Simulation summary

wurtzite AlP (P63mc) | DFT-PBE | G_VRH: 45.66 GPa | polycrystalline Young's modulus (Hill): 115.7 GPa | elastic stiffness c11: 150.0 GPa | elastic stiffness c12: 56.20 GPa | elastic stiffness c13: 40.85 GPa
carbon (Fd-3m) | GFN1-xTB (tight binding) | G_VRH: 508.3 GPa | polycrystalline Young's modulus (Hill): 1156 GPa | elastic stiffness c11: 1068 GPa | elastic stiffness c12: 261.2 GPa | elastic stiffness c44: 593.2 GPa [measured: shear modulus 535.7 GPa (295 K, Voigt-Reuss-Hill average of measured elastic constants), Young's modulus 1200 GPa (diamond, approximate value), C11 1076 GPa (diamond, 300 K), C12 125 GPa (cubic, single crystal), C44 575.8 GPa (diamond, single crystal, 298 K)]
L12 YIn3 | MACE-MPA-0 (machine-learned potential) | G_VRH: 31.88 GPa | polycrystalline Young's modulus (Hill): 80.05 GPa | elastic stiffness c11: 88.90 GPa | elastic stiffness c12: 37.41 GPa | elastic stiffness c44: 36.77 GPa | isotropic Poisson ratio (VRH): 0.256
AgCu4Al5 (C2/m) | PET-OMat-S (machine-learned potential) | G_VRH: 52.25 GPa | polycrystalline Young's modulus (Hill): 133.7 GPa | isotropic Poisson ratio (VRH): 0.280 | longitudinal wave velocity of the polycrystalline aggregate: 5.532 km s⁻¹ | polycrystalline transverse sound velocity: 3.060 km s⁻¹ | θD from the mean sound velocity: 413.5 K
Mg6S2Se3Te (P3m1) | MACE-MPA-0 (machine-learned potential) | G_VRH: 16.58 GPa | polycrystalline Young's modulus (Hill): 44.50 GPa | elastic stiffness c11: 70.86 GPa | elastic stiffness c12: 38.73 GPa | elastic stiffness c13: 32.01 GPa | elastic stiffness c33: 74.88 GPa
Sn2PbSi (R3m) | PET-OMAD-S (machine-learned potential) | G_VRH: 16.58 GPa | polycrystalline Young's modulus (Hill): 44.00 GPa | elastic stiffness c11: 66.05 GPa | elastic stiffness c12: 29.85 GPa | elastic stiffness c13: 28.42 GPa | elastic stiffness c33: 75.88 GPa
face-centered cubic silver | PET-OMAD-S (machine-learned potential) | G_VRH: 40.62 GPa | polycrystalline Young's modulus (Hill): 108.8 GPa | elastic stiffness c11: 148.2 GPa | elastic stiffness c12: 94.57 GPa | elastic stiffness c44: 53.69 GPa | isotropic Poisson ratio (VRH): 0.339 [measured: shear modulus 30 GPa (polycrystal, annealed, commercial purity), Young's modulus 76 GPa (fcc, annealed), C11 122 GPa (cubic, single crystal, 298 K, adiabatic), C12 93 GPa (single crystal, 300 K), C44 45.3 GPa (single crystal, 298 K), Poisson's ratio 0.37 (polycrystal, 295 K)]
H12CuPbN2O6 (P-1) | SevenNet-0+D3(BJ) (machine-learned potential) | G_VRH: 13.35 GPa | polycrystalline Young's modulus (Hill): 35.70 GPa | isotropic Poisson ratio (VRH): 0.337
CaPbC2O6 (R-3) | DFT-PBEsol | G_VRH: 25.63 GPa | polycrystalline Young's modulus (Hill): 69.03 GPa | elastic stiffness c11: 141.0 GPa | elastic stiffness c12: 64.57 GPa | elastic stiffness c13: 59.02 GPa
InGaP2 (P3m1) | GFN1-xTB (tight binding) | G_VRH: 32.76 GPa | polycrystalline Young's modulus (Hill): 85.18 GPa | elastic stiffness c11: 115.4 GPa | elastic stiffness c12: 49.44 GPa | elastic stiffness c13: 40.97 GPa | elastic stiffness c33: 147.9 GPa
Ga6AsSb5 (P3m1) | SevenNet-0 (machine-learned potential) | G_VRH: 17.24 GPa | polycrystalline Young's modulus (Hill): 45.58 GPa | elastic stiffness c11: 67.22 GPa | elastic stiffness c12: 31.22 GPa | elastic stiffness c13: 29.15 GPa | elastic stiffness c33: 70.60 GPa
ZrWC2 (P4/mmm), constrained to the ZrTaC2 lattice | PET-OMat-S (machine-learned potential) | G_VRH: 158.8 GPa | polycrystalline Young's modulus (Hill): 390.6 GPa | elastic stiffness c11: 430.6 GPa | elastic stiffness c12: 174.9 GPa | elastic stiffness c13: 107.6 GPa | elastic stiffness c33: 528.7 GPa